First-principles data

Crystal, Symmetry, Case, Theory, Remark, Result, lab value
ordered WGe0.5Si1.5, #129, -, TM, -, V/N 14 Å³/atom, -
BaCaZnBiAs, #36, -, HISS, -, harmonic mean of the directional hole effective masses 0.264 m0, -
Ca3Pd2, #71, -, HSE06 hybrid DFT, -, heat of formation -0.6 eV per atom, -
Cs2TeBr4I2, #139, -, GGA-PBEsol, -, average ε_∞ 4.801; directionally averaged long-wavelength refractive index 2.191, -
ZrTi2Se6, R-3, "+4.5% biaxial strain in the (0001) plane, other dimensions held", HSE12s, -, theoretical E_g (direct) 1.066 eV, -
InGa3PSb3, R3m, -, HSE06 hybrid DFT, -, V/N 28 Å³/atom, -
TaWMoN3, R3, -, r2SCAN meta-GGA, -, c-axis resistivity–mean free path product 6.781 10⁻¹⁶ Ω m², -
RbTlAu2Te2, #12, -, TM, -, theoretical energy band gap 0.0 eV, -
NaGaAs, #12, ε_biax = -3% in the (001) plane, GLLB-SC, -, theoretical energy band gap 1.1 eV, -
SiO2, #182, strained +2.25% in shear between [11-20] and [1-100], HSE06 hybrid DFT, -, theoretical energy band gap 7.3 eV, "unstrained SiO2 (amorphous, fused silica): band gap = 9.0 eV (298 K)"
MgLuScIn, #216, -, r2SCAN meta-GGA, -, electron-phonon coupling parameter 0.191; electron mean free path (EMFP) at 300 K 8.265 nm, -
CsCl2, #139, "-1.5% [100] uniaxial strain, lateral dimensions fixed", GGA-PBEsol, -, static ε_r 9, -
Y2HfO5, #15, -, HSE06 hybrid DFT, -, theoretical energy band gap 6.2 eV, -
hcp Lu, -, -, BLYP, -, "near-Fermi-level density of states (DOS, window half-width ≈ 0.2 eV) 1.781 states/eV per atom; avg. Fermi velocity v_F 2.828 10⁵ m/s", -
RhCo3Zn4, #123, -, GGA-PBEsol, without LO-TO splitting, maximum zone-center phonon frequency (no LO-TO splitting) 283 cm-1, -
Al2BP2As, #119, -, vdW-DF, -, average electron effective mass 0.36 m0, -
wurtzite SiC, -, -, GGA-PBEsol, without LO-TO splitting, maximum zone-center phonon frequency (no LO-TO splitting) 828 cm-1, "SiC (3-layer polytype, F-43m): highest zone-centre phonon = 795 cm⁻¹ (Raman)"
AlGaSnI6, #146, -, SevenNet-0+D3(BJ) (machine-learned potential), -, C44 3.70 GPa; Γ-point frequency of the computational cell's topmost phonon branch 334.9 cm-1; Ga2SnI6–Al2SnI6 mixing energy (R3 endmembers as reference) -11.49 meV atom⁻¹; Poisson's ratio (Hill) 0.333, -
Sc2PdAg, #225, -, N12-SX, -, "near-Fermi-level density of states (DOS, window half-width ≈ 0.2 eV) 0.537 states/eV per atom; avg. Fermi velocity v_F 7.320 10⁵ m/s", -
Sn4Ge7Si, #156, -, PET-OMat-S (machine-learned potential), -, heat of formation 0.1 eV per atom, -
ScAl2N3, P3m1, at 16 GPa, r2SCAN meta-GGA, -, V/N 11 Å³/atom, -
Cd2MnI6, #162, -, optPBE-vdW, -, highest spin moment of any atom 4.358 μ_B, -
L12-ordered Pt3Cu, -, -, PET-OMat-S (machine-learned potential), -, V/N 15 Å³/atom, -
WRu3Cu2, #123, -, HSE06 hybrid DFT, -, V/N 13 Å³/atom, -